DFT results

K3LiTi2O6 (space group C2/m)
functional: DFT-HSE06
volume: 12.3 Å³ per atom

Mg2GeTe4 (space group Pnma)
functional: DFT-r2SCAN
volume: 30.8 Å³ per atom

TiNbRu2 (space group R-3m)
functional: DFT-PBEsol
volume: 14.8 Å³ per atom

PoSe2 (space group Pnnm)
functional: r2SCAN+rVV10
volume: 29.9 Å³ per atom

VSb (space group I4_1md), without spin polarization
functional: DFT-r2SCAN
volume: 18.8 Å³ per atom

Pd3CuH2 (space group P-4m2)
functional: DFT-r2SCAN
volume: 10.6 Å³ per atom

Ni2RuAl2 (space group I4/mmm)
functional: DFT-r2SCAN
volume: 12.2 Å³ per atom

TiGeO3 (space group R-3)
functional: DFT-r2SCAN
volume: 14.5 Å³ per atom

Mn3PtH (space group P-4m2)
functional: DFT-r2SCAN
volume: 12.0 Å³ per atom

KBaP (space group F-43m)
functional: r2SCAN+rVV10
volume: 36.5 Å³ per atom

Li2Zn3SiSb4 (space group I-42m)
functional: DFT-PBEsol
volume: 23.3 Å³ per atom

KHfS2 (space group R-3m)
functional: DFT-PBE
volume: 22.3 Å³ per atom

TlYTe2 (space group R3m)
functional: r2SCAN+rVV10
volume: 34.4 Å³ per atom

CsGa2OF5 (space group I4_1md)
functional: DFT-HSE06
volume: 14.6 Å³ per atom

Y2IrI2 (space group P6_3/mmc)
functional: r2SCAN+rVV10
volume: 31.0 Å³ per atom

CeThC2 (space group R-3m)
functional: DFT-r2SCAN
volume: 18.4 Å³ per atom

LaSnH (space group P4/nmm)
functional: DFT-r2SCAN
volume: 24.2 Å³ per atom

HfOCl2 (space group Immm)
functional: r2SCAN+rVV10
volume: 21.5 Å³ per atom

LiMgIrAl (space group R-3m)
functional: DFT-r2SCAN
volume: 14.5 Å³ per atom

ScSeBr (space group Pmmn)
functional: r2SCAN+D4
volume: 27.1 Å³ per atom

PtAuSn2 (space group P-3m1)
functional: DFT-r2SCAN
volume: 21.5 Å³ per atom

BaCu2 (space group P-3m1)
functional: DFT-r2SCAN
volume: 26.9 Å³ per atom

M'-LuTaO4 (space group P2/c)
functional: DFT-r2SCAN
volume: 11.9 Å³ per atom
experiment: volume 11.92 Å³/atom (diffraction)

CoTaTe2 (space group P3m1)
functional: r2SCAN+rVV10
volume: 23.7 Å³ per atom
experiment: CoTaTe2 (P21/c): volume 22.21 Å³/atom (298 K, diffraction)

LaCoC (space group P4_2/mmc)
functional: DFT-r2SCAN
volume: 17.6 Å³ per atom

CaY2CBr4 (space group P-3m1)
functional: DFT-r2SCAN
volume: 27.3 Å³ per atom

Zr5CSb3 (space group P6_3/mcm)
functional: DFT-r2SCAN
volume: 20.0 Å³ per atom

Ti4In2CN (space group P-3m1)
functional: DFT-r2SCAN
volume: 14.7 Å³ per atom

NaAlTi3O8 (space group Cm)
functional: DFT-r2SCAN
volume: 10.7 Å³ per atom

CuZn2GaS4 (space group I-42m)
functional: DFT-r2SCAN
volume: 19.1 Å³ per atom
experiment: volume 19.03 Å³/atom (299 K, diffraction)

K2MgPd2 (space group P4/nmm)
functional: DFT-r2SCAN
volume: 35.0 Å³ per atom

Hg2TiTe4 (space group I-4)
functional: r2SCAN+rVV10
volume: 33.3 Å³ per atom